Simulation summary

1. HgBr2 [#36]: r2SCAN+D3(BJ) (remark: doubtful) lattice parameter a 4.494 Å, average nearest-neighbor distance ⟨d_NN⟩ 2.500 Å, shortest Br–X distance (X in the first shell) 2.499 Å, maximum distance from Br to its first-shell neighbors 2.501 Å; vs observed: a = 4.628, b = 6.802, c = 12.476 Å (diffraction, on the paper's own axes)
2. Sc6NiPt3Cu6 [#174]: r2SCAN meta-GGA lattice parameter a 6.601 Å, c lattice constant 7.108 Å, theoretical density 8.018 g/cm^3, average nearest-neighbor distance ⟨d_NN⟩ 2.613 Å, shortest Cu–X distance (X in the first shell) 2.504 Å, maximum distance from Cu to its first-shell neighbors 3.163 Å
3. Sr3V2O8 [#5], -1.6% biaxial strain in the (001) plane: DFT (PBEsol) lattice parameter a 9.525 Å, b 5.487 Å, c lattice constant 7.461 Å, theoretical density 4.637 g/cm^3, average nearest-neighbor distance ⟨d_NN⟩ 1.883 Å, shortest V–X distance (X in the first shell) 1.703 Å
4. NbMoS4 [#160], at 4.5 GPa: r2SCAN+D3(BJ) lattice parameter a 3.213 Å, c lattice constant 34.45 Å, theoretical density 5.127 g/cm^3, average nearest-neighbor distance ⟨d_NN⟩ 2.417 Å, shortest S–X distance (X in the first shell) 2.399 Å, maximum distance from S to its first-shell neighbors 2.438 Å